First-principles data

- RuTaGe in P4/nmm: PBEsol c33 418.7 GPa, c44 48.69 GPa, orientationally averaged unscreened plasma frequency 4.302 eV, unscreened plasma energy in the basal plane 4.367 eV, Drude plasma energy ħω_p along the c axis 4.168 eV, (ρλ)_avg over directions 11.58 10⁻¹⁶ Ω m²
- Sn2CuAu in P-3m1: r²SCAN (remark: without LO-TO splitting) highest phonon wavenumber at q = 0 (without LO–TO splitting) 204 cm-1
- rock-salt ScSb in Fm-3m: SevenNet-0 (machine-learned potential) cell volume per atom 25.8 A^3/atom; vs measured: volume 25.05 Å³/atom (diffraction)
- AlGaInP3 in P3m1: PBEsol electron band mass 0.13 m_e